Q: What does Stillinger-Weber (force field) give for an atomically thin sheet of MoTe₂ (molybdenum(IV) telluride) (-0.8% in-plane uniaxial strain perpendicular to the shortest lattice vector)?
A: The elastic strain energy is 0.598 meV/atom and the σ2D (uniaxial, tensile positive) is -0.649 N/m.

Task: estimate the PBE+D3(BJ) result for Sn3SiSe8 (P-3m1) (-1.5% biaxial strain in the (0001) plane).
Answer: computed E_gap 0.22 eV

Q: What does PBEsol give for MoGe₂ (molybdenum digermanide) (Pnma) (uniaxial strain ∥ [100]: +2.4%)?
A: The length of lattice vector a is 6.475 Å, the b-axis lattice constant is 3.409 Å, the lattice parameter c is 8.518 Å, the density is 8.522 g/cm3, the average nearest-neighbor distance ⟨dNN⟩ is 2.588 Å and the shortest Mo–neighbor distance in the first coordination shell is 2.560 Å.
Experiment gives MoGe2 (Pnma) a = 6.343, b = 3.451, c = 8.582 Å (diffraction, on the paper's own axes). Experiment gives unstrained MoGe2 (β, MoSi2 type, I4/mmm) a density of 8.91 g/cm³ (X-ray).

Task: estimate the B3LYP result for the aluminum scandium oxide AlScO₃ (P3m1) (external pressure of 4.5 GPa).
Answer: computed smallest direct gap 6.063 eV